TaVO5 [Pm, No. 6]; LDA; computed smallest direct gap 1.234 eV
ordered Ge0.4Si0.6 [C2/m, No. 12], under biaxial strain of +2.4% in the (001) plane; GFN1-xTB (tight binding); computed smallest direct gap 0.348 eV
ordered MoSe1.5Te0.5 [P3m1, No. 156]; HSE06; computed smallest direct gap 1.571 eV [experiment: MoSe1.5Te0.5 (alloy, P63/mmc): optical gap = 1.42 eV (1 layer, photoluminescence peak)]
ordered Sc0.625Al0.375N [P2/m, No. 10], Pm ordered phase, 54% dissimilar pairs; optB88-vdW; computed smallest direct gap 0.565 eV